DFT results

Ni2Ge2TeSe in P21 by r2SCAN => electronic DOS in a window of about ±0.4 eV centered on the Fermi energy 0.292 states/eV per atom
In3Al3P5Sb in P3m1, -1.5% biaxial strain in the (10-10) plane by TM => electronic DOS in a window of about ±0.4 eV centered on the Fermi energy 0.080 states/eV per atom
Ti4RuFe3 in I4/mmm, I4/mmm order with 42% unlike pairs by PBEsol => electronic DOS in a window of about ±0.4 eV centered on the Fermi energy 0.469 states/eV per atom, total energy with respect to the P4/mmm-ordered phase 2.073 meV/atom
Ti3AlC2 in P63/mmc, +4.5% shear strain between [1-100] and [0001] by HSE03 => electronic DOS in a window of about ±0.4 eV centered on the Fermi energy 0.246 states/eV per atom, energy difference ΔE with respect to the unstrained lattice 10.67 meV/atom, shear stress τ 5.948 GPa
Ni7AuSn8 in P-3m1 by r2SCAN => electronic DOS in a window of about ±0.4 eV centered on the Fermi energy 0.456 states/eV per atom, Voigt–Reuss–Hill shear modulus 52.66 GPa, Young's modulus (Voigt–Reuss–Hill average) 138.0 GPa, elastic stiffness c11 171.8 GPa, elastic stiffness c12 104.1 GPa, elastic stiffness c13 81.85 GPa
WRuIr2O8 in Cmm2, +3% uniaxial strain along [100], other dimensions held by r2SCAN => electronic DOS in a window of about ±0.4 eV centered on the Fermi energy 0.471 states/eV per atom
Nb3WFe2 in P4/mmm, spins ferromagnetic by MVS => electronic DOS in a window of about ±0.4 eV centered on the Fermi energy 0.854 states/eV per atom, spin polarization P close to the Fermi level 17.94 %, largest atomic spin magnetic moment 2.491 μ_B
Re3ZrS4Te4 in R3m by MS0 => electronic DOS in a window of about ±0.4 eV centered on the Fermi energy 0.406 states/eV per atom
BaCoBi2 in Cmcm, spins ferromagnetic by vdW-DF-cx => electronic DOS in a window of about ±0.4 eV centered on the Fermi energy 0.906 states/eV per atom, spin polarization P close to the Fermi level -34.17 %, largest atomic spin magnetic moment 0.685 μ_B
Mn4FeRu3Ni4Ga4 in P-43m, +1.5% uniaxial strain along [111] by AM05 => electronic DOS in a window of about ±0.4 eV centered on the Fermi energy 0.744 states/eV per atom, spin polarization P close to the Fermi level 47.66 %, largest atomic spin magnetic moment 3.055 μ_B
Sc9Al3N2 in P-3m1, at 12 GPa by LDA (remark: doubtful: the average over energy may be far from the value at the Fermi level itself, and can even change the other way) => electronic DOS in a window of about ±0.4 eV centered on the Fermi energy 0.700 states/eV per atom
Ti5Ni3Pd3Al in Imm2, at 12 GPa by PBEsol => electronic DOS in a window of about ±0.4 eV centered on the Fermi energy 0.991 states/eV per atom
VPt3Se6Te2 in P3m1, -2% uniaxial strain along [11-20] by r2SCAN+D3(BJ) (remark: doubtful: the cells may differ in a second way, such as a distortion that only some of them made, so their differences needn't come from the stated change) => electronic DOS in a window of about ±0.4 eV centered on the Fermi energy 0.334 states/eV per atom
SrCaMgAl7 in P-4m2, at 8 GPa by MVS => electronic DOS in a window of about ±0.4 eV centered on the Fermi energy 0.189 states/eV per atom
Sr3HfFeRuO9 in P3m1 by PBEsol => electronic DOS in a window of about ±0.4 eV centered on the Fermi energy 0.281 states/eV per atom, spin polarization P close to the Fermi level -35.58 %, largest atomic spin magnetic moment 1.410 μ_B
RuCo2IrRh2Al6 in Pmm2, Pmm2 order with 50% unlike pairs by PBEsol => electronic DOS in a window of about ±0.4 eV centered on the Fermi energy 0.267 states/eV per atom, relative energy vs. the Pmm2 ordering with 33% heteroatomic pairs -0.495 meV/atom
FeSi5 in I4/mcm, -2% biaxial strain in the (001) plane by PBEsol => electronic DOS in a window of about ±0.4 eV centered on the Fermi energy 0.499 states/eV per atom, energy difference ΔE with respect to the unstrained lattice 11.04 meV/atom, direction-averaged in-plane stress σ_ip (positive for tension) -7.012 GPa
VAu4 in C2/m, -2.4% biaxial strain in the (001) plane by WC => electronic DOS in a window of about ±0.4 eV centered on the Fermi energy 0.744 states/eV per atom, largest atomic spin magnetic moment 1.916 μ_B [lab value: unstrained VAu4 (I4/m): ordered moment 1 μB (for V, pulsed-field magnetization)]
C18H10F2N2O4 in P-1 by optB88-vdW => electronic DOS in a window of about ±0.4 eV centered on the Fermi energy 0.090 states/eV per atom
TaMo2Si3C6 in P3m1 by LDA => electronic DOS in a window of about ±0.4 eV centered on the Fermi energy 0.432 states/eV per atom
VRu2Ga in Fm-3m by vdW-DF-cx => electronic DOS in a window of about ±0.4 eV centered on the Fermi energy 0.316 states/eV per atom
cubic FeF3 in Pm-3m, spins up-up-down-down by LDA (VWN) => electronic DOS in a window of about ±0.4 eV centered on the Fermi energy 0.410 states/eV per atom, largest atomic spin magnetic moment 3.862 μ_B, energy difference E − E(ferromagnetic start) -28.93 meV per Fe atom [lab value: FeF3 (pyrochlore, Fd-3m): ordered moment 3.32 μB (for Fe, neutron diffraction)]
CrIr2Ni9 in P4/mmm by r2SCAN => electronic DOS in a window of about ±0.4 eV centered on the Fermi energy 1.174 states/eV per atom, spin polarization P close to the Fermi level -33.09 %, Voigt–Reuss–Hill shear modulus 102.1 GPa, Young's modulus (Voigt–Reuss–Hill average) 264.6 GPa, elastic stiffness c11 299.0 GPa, elastic stiffness c12 171.6 GPa
Fe3Pt12Al in P4/mmm by OFR2 (remark: not the ground state) => electronic DOS in a window of about ±0.4 eV centered on the Fermi energy 0.889 states/eV per atom, spin polarization P close to the Fermi level -23.96 %, largest atomic spin magnetic moment 3.313 μ_B
ZrTi2SnS8 in C2/m, +3% shear strain between [010] and [001] by LDA => electronic DOS in a window of about ±0.4 eV centered on the Fermi energy 0.227 states/eV per atom, energy difference ΔE with respect to the unstrained lattice 1.122 meV/atom, shear stress τ 0.590 GPa
Si6CSn4Ge in P1, -1% biaxial strain in the (010) plane by PBEsol => electronic DOS in a window of about ±0.4 eV centered on the Fermi energy 0.111 states/eV per atom, energy difference ΔE with respect to the unstrained lattice 2.320 meV/atom, direction-averaged in-plane stress σ_ip (positive for tension) -1.654 GPa
Zr3Sc3Rh4In6 in Amm2, at 8 GPa by r2SCAN => electronic DOS in a window of about ±0.4 eV centered on the Fermi energy 0.527 states/eV per atom
AgAu4PdSn2 in Pm, Pm order with 67% unlike pairs by PBEsol => electronic DOS in a window of about ±0.4 eV centered on the Fermi energy 0.334 states/eV per atom, total energy with respect to the Pmm2-ordered phase 0.856 meV/atom
Ga3B5N5As3 in P3m1, on the lattice of Al3B5N5As3 by rev-vdW-DF2 => electronic DOS in a window of about ±0.4 eV centered on the Fermi energy 0.307 states/eV per atom
AuSnBi in Fddd by LDA => electronic DOS in a window of about ±0.4 eV centered on the Fermi energy 0.400 states/eV per atom
HfTi3Sn2 in P-6m2 by PBEsol => electronic DOS in a window of about ±0.4 eV centered on the Fermi energy 0.885 states/eV per atom
Nb3Se4 in P63/m by MN15-L => electronic DOS in a window of about ±0.4 eV centered on the Fermi energy 0.434 states/eV per atom